DFT results

hcp scandium
functional: revPBE+D3
spin contribution to the Sc magnetic moment: 0.00 μB

hexagonal Sc3In [P63/mmc]
functional: PBEsol
spin contribution to the Sc magnetic moment: 0.32 μB
observed: ordered moment 0.051 μB (for Sc, magnetisation)

AlSc2 [P6_3/mmc]
functional: HSE06+D3
spin contribution to the Sc magnetic moment: 0.25 μB